Formula  Symmetry  Case  Functional  Result  measured
L12 ScIn3  -  -  PBEsol  a-axis lattice constant 4.453 Å; theoretical density 7.323 g/cm³; average nearest-neighbor distance ⟨d_NN⟩ 3.149 Å; mean In–neighbor distance (12 nearest neighbors) 3.149 Å  a = 4.46 Å (diffraction)
ZnTe (zinc telluride)  -  pressure: 1.5 GPa  PBEsol  a-axis lattice constant 6.012 Å; theoretical density 5.898 g/cm³; average nearest-neighbor distance ⟨d_NN⟩ 2.603 Å; shortest center-to-vertex distance in the Zn coordination polyhedron 2.603 Å; largest Zn–ligand distance in the first coordination shell 2.603 Å; relative change in volume ΔV/V_0 -2.568 %  ZnTe (zincblende (B3), F-43m) at ambient pressure: a = 6.08 Å; ZnTe (zincblende, F-43m) at ambient pressure: density 5.65 g/cm³ (300 K)
ZnSe (zinc(II) selenide)  -  -  PBEsol  a-axis lattice constant 5.638 Å; theoretical density 5.350 g/cm³; average nearest-neighbor distance ⟨d_NN⟩ 2.441 Å  a = 5.671 Å (cubic), density 5.27 g/cm³ (zincblende)
InAlPAs  P3m1  -  PBEsol  a-axis lattice constant 4.076 Å; c lattice constant 6.692 Å; theoretical density 4.272 g/cm³; average nearest-neighbor distance ⟨d_NN⟩ 2.434 Å; shortest center-to-vertex distance in the Al coordination polyhedron 2.367 Å; largest Al–ligand distance in the first coordination shell 2.481 Å  -
tetragonal barium molybdate  -  pressure: 12 GPa  PBEsol  a-axis lattice constant 5.399 Å; theoretical density 5.801 g/cm³; average nearest-neighbor distance ⟨d_NN⟩ 1.898 Å; shortest center-to-vertex distance in the Mo coordination polyhedron 1.765 Å; largest Mo–ligand distance in the first coordination shell 1.765 Å; relative change in volume ΔV/V_0 -13.18 %  BaMoO4 (scheelite, I41/a) at ambient pressure: a = 5.56, c = 12.76 Å, density 4.975 g/cm³
delta-titanium dihydride  Fm-3m  pressure: 3 GPa  r2SCAN  a-axis lattice constant 4.381 Å; theoretical density 3.941 g/cm³; average nearest-neighbor distance ⟨d_NN⟩ 1.897 Å; shortest center-to-vertex distance in the Ti coordination polyhedron 1.897 Å; largest Ti–ligand distance in the first coordination shell 1.897 Å; relative change in volume ΔV/V_0 -1.932 %  TiH2 (cubic, Fm-3m) at ambient pressure: a = 4.475 Å (300 K); TiH2 (fcc, Fm-3m) at ambient pressure: density 3.75 g/cm³
TiSi2C3  I-4m2  biaxially strained by -1% in the (001) plane  PBEsol  a-axis lattice constant 3.112 Å; c lattice constant 13.69 Å; theoretical density 3.508 g/cm³; average nearest-neighbor distance ⟨d_NN⟩ 1.907 Å; shortest center-to-vertex distance in the C coordination polyhedron 1.882 Å; largest C–ligand distance in the first coordination shell 2.007 Å  -
zinc-blende beryllium sulphide  F-43m  uniaxial strain ∥ [111]: +1.5%  PBEsol  a-axis lattice constant 4.853 Å; theoretical density 2.387 g/cm³; average nearest-neighbor distance ⟨d_NN⟩ 2.097 Å; shortest center-to-vertex distance in the S coordination polyhedron 2.097 Å; largest S–ligand distance in the first coordination shell 2.115 Å; mean transverse strain ε_trans -0.240 %  unstrained BeS (cubic, F-43m): density 2.36 g/cm³ (298 K); unstrained BeS (zincblende, F-43m): a = 4.85 Å (298 K)